First-principles data

We ran DFT (r2SCAN) on ZrNiAs (P-62m) and found that its volume is 15 Å³/atom.

When SrGe(AsO4)2 (C2/m) is calculated with hybrid DFT (HSE06), the volume is 13 Å³/atom.

When BaGaSn (P63/mmc) is calculated with DFT (r2SCAN), the volume is 32 Å³/atom.

When LaSbOSe2 (P21/c) is calculated with DFT (r2SCAN), the volume is 25 Å³/atom.

When K3AsS4 (I-43m) is calculated with HSEsol, the volume is 27 Å³/atom.

When SmSn4Sb3Te2 (R-3m) is calculated with DFT (r2SCAN), the volume is 32 Å³/atom.

When Tl2HgO2 (C2/m) is calculated with r²SCAN+rVV10, the volume is 22 Å³/atom.

When AgAl2Cl7 (Cc) is calculated with r²SCAN+rVV10, the volume is 26 Å³/atom.

When half-Heusler HoPdBi is calculated with DFT (PBE), the volume is 25 Å³/atom.

When RbGd2F7 (P4/mbm) is calculated with DFT (PBE), the volume is 18 Å³/atom.

When TiNbZn (P6_3/mmc) is calculated with DFT (r2SCAN), the volume is 16 Å³/atom.

When NaIn (Fd-3m) is calculated with DFT (PBE), the volume is 26 Å³/atom. Measurements on it find a volume of 24.63 Å³/atom (diffraction).

When Tl3ZnCl5 (Fm-3m) is calculated with r²SCAN+rVV10, the volume is 33 Å³/atom.

We ran DFT (r2SCAN) on Mn6NiZnC2 (Fm-3m) and found that its volume is 12 Å³/atom.

We ran DFT (r2SCAN) on NaLuPb (P6_3/mmc) and found that its volume is 26 Å³/atom.

We ran DFT (r2SCAN) on IrF7 (Aea2) and found that its volume is 15 Å³/atom.

When Na5VO4(SO4) (Pc) is calculated with DFT (r2SCAN), the volume is 15 Å³/atom.

When La2Pt2Sb (Immm) is calculated with DFT (r2SCAN), the volume is 25 Å³/atom.

When Zr2TaC3 (C2/m) is calculated with DFT (PBE), the volume is 12 Å³/atom.

We ran r²SCANh on LiBiSe2 (P-3m1) and found that its volume is 24 Å³/atom.

When Fe3CrO6 (C2) is calculated with r²SCAN+U, the volume is 11 Å³/atom.

We ran DFT (r2SCAN) on MoSeI (F-43m) and found that its volume is 25 Å³/atom.

We ran DFT (r2SCAN) on CsRb2YF6 (R3) and found that its volume is 22 Å³/atom.

We ran r²SCAN+rVV10 on LaAs2 (P2_1/c) and found that its volume is 25 Å³/atom. Measurements on LaAs2 (Cc) find a volume of 24.90 Å³/atom (295 K, diffraction).

When MnScSb2O6 (P1) is calculated with r²SCAN+rVV10, the volume is 15 Å³/atom.

When KMgAlP2 (C2/m) is calculated with LAK, the volume is 24 Å³/atom.

We ran DFT (r2SCAN) on CoNiAl2 (Fm-3m) and found that its volume is 12 Å³/atom.

We ran DFT (r2SCAN) on Rb2AgCuF6 (P4/mmm) and found that its volume is 15 Å³/atom.

We ran DFT (PBE) on Cs2CuNbSe4 (Fddd) and found that its volume is 36 Å³/atom. Experimentally, it has a volume of 33.39 Å³/atom (293 K, diffraction).

We ran DFT (r2SCAN) on double perovskite Sr2CoIrO6 (C2/m) and found that its volume is 12 Å³/atom.

When Rh2PbBi (P-6m2) is calculated with DFT (r2SCAN), the volume is 21 Å³/atom.

When GeBrCl (R-3) is calculated with r²SCAN+rVV10, the volume is 35 Å³/atom.